Calculated properties

At the MS2 level, sulvanite-type copper niobium selenide shows a length of lattice vector a of 5.616 Å. In experiments on it, a = 5.638 Å (X-ray diffraction).
At the optB86b-vdW level, MnV2O4 (Fd-3m) shows a bulk modulus of 173 GPa.
According to vdW-DF2, monoclinic Fe4Al13 has a longitudinal sound velocity of 7.20 km s⁻¹, a transverse elastic wave velocity of 4.22 km s⁻¹ and a Debye temperature T_D of 565 K.
At the DD-r²SCANH with spin-orbit coupling level, α-rhodium sesquioxide (using the r²SCAN-relaxed structure) shows a calculated band gap E_g of 1.7 eV. As measured, it has a band gap of 1.4 eV (I).
According to BLYP, rhombohedral praseodymium aluminate has an E_f of -3.3 eV per atom.
At the RPBE level, FeBr2 (P-3m1) (remark: it relaxed far from the starting structure) shows a volume per atom of 33 Å³ per atom. Measurements on it find a volume of 25.63 Å³/atom (293 K, diffraction).
According to r²SCAN+D4, rhombohedral BFO (R3c, rhombohedral) has a length of lattice vector a of 5.564 Å and a length of lattice vector c of 13.786 Å. Experiment gives it a = 5.581, c = 13.876 Å (rhombohedral perovskite, 298 K).
According to hybrid DFT (HSE06), tetragonal Bi2O2Se (bismuth oxyselenide) (I4/mmm, tetragonal) has a calculated lowest direct bandgap of 2.18 eV.
According to DFT-PBE, Magnéli phase tetravanadium heptoxide has a length of lattice vector a of 5.550 Å, a unit cell dimension b of 6.808 Å, a length of lattice vector c of 7.051 Å, an α of 64.29 ° and a unit cell angle ∠(a, b) of 75.02 °. In experiments on it, a = 5.504 Å (four-circle X-ray diffraction, on the paper's own axes).
At the AM05 level, cubic CeRh3 (Pm-3m, cubic) shows a volume per atom of 16 Å³ per atom. Experiment gives CeRh3 (Pm-3m) a volume of 16.28 Å³/atom (diffraction).
According to revTPSS, T′-phase neodymium cuprate (remark: 4f moments left out) has a net spin moment of 0.0 μ_B/atom.
At the optB86b-vdW level, orthorhombic CsB3O5 (cesium triborate) (P212121, orthorhombic) shows a volume per atom of 13 Å³ per atom. As measured, CsB3O5 (P212121) has a volume of 13.35 Å³/atom (diffraction).